GaAl2N3 in P3m1, -3% (0001) biaxial strain | DFT (PBEsol) | C33 486.4 GPa | C44 88.84 GPa | E(ε) − E(0) 31.44 meV per atom | direction-averaged in-plane stress σip (positive for tension) -15.84 GPa | νH 0.294 | isotropic aggregate VP 9.345 km/s
ScAlN2 in P-4m2, -1% (001) biaxial strain | DFT (PBEsol) | C33 248.7 GPa | C44 64.80 GPa | E(ε) − E(0) 1.515 meV per atom | direction-averaged in-plane stress σip (positive for tension) -1.918 GPa | νH 0.357 | isotropic aggregate VP 8.537 km/s
rutile MgF2 in P42/mnm, at 6 GPa | DFT (PBEsol) | C33 231.4 GPa | C44 56.97 GPa | νH 0.342 [experiment: MgF2 (P42/mnm) at ambient pressure: C33 = 205.3 GPa (298 K, ultrasonic pulse superposition), C44 = 56.5 GPa (single crystal), Poisson's ratio = 0.27 (polycrystal, hot pressed)]
MgZnO2 in P3m1, +1% (0001) biaxial strain | DFT (PBEsol) | C33 146.4 GPa | C44 46.35 GPa | E(ε) − E(0) 1.168 meV per atom | direction-averaged in-plane stress σip (positive for tension) 1.876 GPa | νH 0.350 | isotropic aggregate VP 6.547 km/s